Computed values

At the PET-OMat-S (machine-learned potential) level, Mg₅S₃SeTe in No. 160 shows an elastic constant C44 of 14.70 GPa.

According to PET-OMAD-S+D3(BJ) (machine-learned potential), SnKP in No. 186 has an elastic constant C44 of 22.37 GPa, a Poisson's ratio (Hill average) of 0.271, a longitudinal speed of sound in a polycrystal of 3.917 km/s, a transverse speed of sound in a polycrystal of 2.197 km/s and an elastic Debye temperature of 242.2 K.

According to GGA-PBEsol, SnTi₂PbO₆ in No. 225 has an elastic constant C44 of 95.18 GPa.

In experiments on VC (cubic, Fm-3m) at ambient pressure, the Poisson's ratio is 0.22. At the GGA-PBEsol level, rock-salt vanadium carbide in No. 225 (at 3 GPa) shows an elastic constant C44 of 192.2 GPa, a Poisson's ratio (Hill average) of 0.226, a longitudinal speed of sound in a polycrystal of 10.33 km/s, a transverse speed of sound in a polycrystal of 6.148 km/s and an elastic Debye temperature of 984.6 K.

At the MACE-MPA-0 (machine-learned potential) level, InBAsSb in No. 160 shows an elastic constant C44 of 18.61 GPa, a Poisson's ratio (Hill average) of 0.335, a Vickers hardness (empirical estimate) of 3.145 GPa, a longitudinal speed of sound in a polycrystal of 3.870 km/s, a transverse speed of sound in a polycrystal of 1.928 km/s and an elastic Debye temperature of 223.7 K.

According to DFT-LDA, 1T-zirconium diselenide in No. 164 (at the lattice parameters of SnSe₂) has an elastic constant C44 of 14.24 GPa and a Poisson's ratio (Hill average) of 0.195.

As measured, Pd (Fm-3m) has a C44 of 71.7 GPa (single crystal), a Poisson's ratio of 0.39 (fcc, 298 K, annealed), a longitudinal speed of sound of 4.68 km/s (polycrystal), a transverse speed of sound of 1900 m/s (fcc) and a Debye temperature of 267 K. According to GGA-PBE, Pd in Fm-3m has an elastic constant C44 of 63.57 GPa, a Poisson's ratio (Hill average) of 0.382, a longitudinal speed of sound in a polycrystal of 4.419 km/s, a transverse speed of sound in a polycrystal of 1.935 km/s and an elastic Debye temperature of 261.9 K.

At the MACE-MPA-0 (machine-learned potential) level, Co₃Ag₂Ru in No. 156 shows an elastic constant C44 of 37.16 GPa, a Poisson's ratio (Hill average) of 0.332, a longitudinal speed of sound in a polycrystal of 4.851 km/s, a transverse speed of sound in a polycrystal of 2.431 km/s and an elastic Debye temperature of 338.3 K.

Experiment gives CoAl (Pm-3m) a Debye temperature of 630 K (calorimetric, adiabatic low-temperature calorimetry). According to GGA-PBE, B2 cobalt aluminide has an elastic constant C44 of 142.0 GPa, a Poisson's ratio (Hill average) of 0.249, a longitudinal speed of sound in a polycrystal of 7.306 km/s, a transverse speed of sound in a polycrystal of 4.223 km/s and an elastic Debye temperature of 615.4 K.

At the PET-OMat-S (machine-learned potential) level, SnInPd₂ in No. 123 shows an elastic constant C44 of 22.43 GPa, a Poisson's ratio (Hill average) of 0.415, a longitudinal speed of sound in a polycrystal of 3.526 km/s, a transverse speed of sound in a polycrystal of 1.346 km/s and an elastic Debye temperature of 171.7 K.

According to PET-OMat-S (machine-learned potential), ZrHf₃N₄ in No. 139 has an elastic constant C44 of 103.4 GPa, a Poisson's ratio (Hill average) of 0.272, a longitudinal speed of sound in a polycrystal of 5.978 km/s, a transverse speed of sound in a polycrystal of 3.345 km/s and an elastic Debye temperature of 487.3 K.

According to PET-OMat-S (machine-learned potential), Al₂FeScO₆ in No. 164 (remark: not the ground state) has an elastic constant C44 of 126.3 GPa.